Cs3Gd(PO4)2 (P21): calculated and measured properties

Volume
- measured: 19.30 Å³/atom (296 K, diffraction)
- calculated, r²SCAN: 19.49 Å³/atom